(100)-oriented CuAuNi2 surface [No. 119], 3.7-Å-thick slab
functional: r²SCAN
calculated band gap: 0.0 eV

(110)-oriented B2NP surface [No. 26], 10.0-Å-thick slab
functional: PBEsol+D3(BJ)
calculated band gap: 1.0 eV

Zr3Fe [P4/mmm], (110) surface, 9.0 Å film
functional: HSE
calculated band gap: 0.0 eV

(110)-oriented NiYLa2 surface [No. 99], 4.9-Å-thick slab
functional: HSE
calculated band gap: 0.0 eV

Ga2PdPtLa [No. 129]
functional: r²SCAN+SOC
calculated band gap: 0.0 eV

GaMn4C2As [No. 187]
functional: r²SCAN
calculated band gap: 0.0 eV

WNb2Se4S2 [No. 8]
functional: HSE06+D3(BJ)
calculated band gap: 0.0 eV

(010)-oriented AlInS2 surface [No. 46], 18.0-Å-thick slab
functional: GGA-PBEsol
calculated band gap: 1.1 eV

VTiIn4F2Cl8 [No. 139]
functional: HSE
calculated band gap: 0.6 eV

Ag2HfCl6 [P-31m], sheet, 4 layers
functional: LDA
calculated band gap: 2.3 eV

NbLiSO [No. 12]
functional: HSE
remark: doubtful: the cells may differ in a second way, such as a distortion that only some of them made, so their differences needn't come from the stated change
calculated band gap: 1.2 eV

Sc2CrF8 [C2/m]
functional: PBEsol+U
calculated band gap: 2.2 eV

CrMoP4 [No. 8]
functional: LDA
calculated band gap: 0.0 eV

(0001)-oriented Ti3AsSe3 surface [No. 176], 3.5-Å-thick slab
functional: HSE
calculated band gap: 0.9 eV

Mg8Hg4TeS7Se4 [No. 156]
functional: r²SCAN
calculated band gap: 1.1 eV

(110)-oriented CrW3 surface [No. 225], 4.4-Å-thick slab
functional: PBEsol+DMFT
calculated band gap: 0.0 eV

Sn4Pd [No. 68]
functional: GGA-PBEsol
calculated band gap: 0.0 eV

(010)-oriented In2Ni surface [No. 70], 7.0-Å-thick slab
functional: r²SCAN
calculated band gap: 0.0 eV

(110)-oriented CrNb4N5 surface [No. 87], 9.7-Å-thick slab
functional: PBEsol+DMFT
calculated band gap: 0.0 eV

(10-10)-oriented AgPd2RhSc4 surface [No. 166], 6.7-Å-thick slab
functional: HSE
calculated band gap: 0.0 eV

ZrAu2Al [Fm-3m]
functional: HSEsol
calculated band gap: 0.0 eV

(010)-oriented Cu2SiTe3 surface [No. 9], 18.7-Å-thick slab
functional: HSE
calculated band gap: 0.4 eV

ZrSe2 [P-6m2], sheet, 2 layers
functional: HSE06+D3
calculated band gap: 0.6 eV
expt.: ZrSe2 (P-3m1): band gap 1.1 eV (film, doped, 1 layer, 300 K, ARPES)

RbLiZnO2 [C2/m], (110) surface, 12.7 Å film
functional: HSE
calculated band gap: 2.9 eV